LuCuS2 in P3m1, neutral Cu vacancy, Cu-rich by r2SCAN => defect formation energy 0.40 eV
monoclinic tin niobate in C2/c, (1 0 0) surface, against: water by r2SCAN+rVV10 => semilocal ionisation energy 5.25 eV, semilocal electron affinity 3.37 eV
orthorhombic TiZn4 in Imma by PBEsol => density 7.18 g/cm³, energy above competing phases 16 meV/atom, states at Fermi level 0.57 per eV per atom
tetragonal spinel zinc orthogermanate by r2SCAN => density 6.08 g/cm³, energy above competing phases -31 meV/atom, cohesive energy 4.32 eV/atom; vs measured: Zn2GeO4 (R-3): density 4.823 g/cm³
rhombohedral Sb3Sn in R-3m by r2SCAN+rVV10 => elongation of the equilibrium shape 1, flatness of the equilibrium shape 1.214, share of the equilibrium shape on its main form of face 44 %, mean surface energy of the equilibrium shape 0.45 J/m², formation energy of a 5 nm particle 0.106 eV per atom, sphericity of the equilibrium shape 0.92
tetragonal Pd2Ta3 in I4/mmm by PBEsol => net moment 0.00 μB/atom
triclinic BiCu2KS3 in P-1 by HSE06 with spin-orbit coupling => computed band gap 1.22 eV
triclinic O16SnTi7 in P1, (0 1 2) surface by r2SCAN => surface energy 1.02 J/m2
V2Ru3Si in Cmmm by r2SCAN => volume 13.0 Å³/atom
Fe5Ni4 in I4/mmm, (103) surface by r2SCAN => surface energy 2.57 J/m2
tetragonal BaCdFP in P4/nmm, (1 0 2) surface by band alignment in G0W0 (on r2SCAN's bands) => ionisation energy by G0W0 4.37 eV, electron affinity by G0W0 at the most stable face 2.25 eV
Hf2Ni3Si in P63/mmc, (11-21) surface, no spin by r2SCAN => surface energy 2.34 J/m2
cubic Laves phase lanthanum dialuminide in Fd-3m by r2SCAN+rVV10 => net moment 0.00 μB/atom
Ca4ZnO5 in R-3m by HSE06 => computed least direct gap 4.96 eV
monoclinic C4TiV5 in C2/m, (1 0 0) surface by PBEsol => work function 4.40 eV
MgTeO4 in P2/c by r2SCANh => computed least direct gap 3.68 eV, density 5.49 g/cm³, energy above competing phases -52 meV/atom
trirutile-type nickel tantalate, (1 0 0) surface by r2SCAN => surface energy 1.36 J/m2
orthorhombic AuLa3N in Pnma by r2SCAN+rVV10 => volume 25.3 Å³/atom
KAg2PS4 in I-42m by r2SCAN+rVV10 => volume 22.1 Å³/atom; vs measured: volume 22.56 Å³/atom (diffraction)
monoclinic As3Be2PSn2 in C2, (1 0 1) surface by r2SCAN (remark: on (101), nearest to As and Sn) => barrier to splitting gaseous H2 in r2SCAN 0.244 eV, transition-state energy for splitting H2 in r2SCAN 0.24 eV
Ag2CdGeTeS3 in Cm by DD-RSH-CAM with spin-orbit coupling => computed band gap 1.39 eV
NdTe3 in Cmcm by r2SCAN+rVV10 => energy of formation -1.17 eV/atom
trigonal C2Cs2Pt in P-3m1 by r2SCAN => volume 29.2 Å³/atom; vs measured: volume 28.71 Å³/atom (diffraction)
Na2Zn3F8 in C2/m, (100) surface by r2SCAN => ionization energy 6.35 eV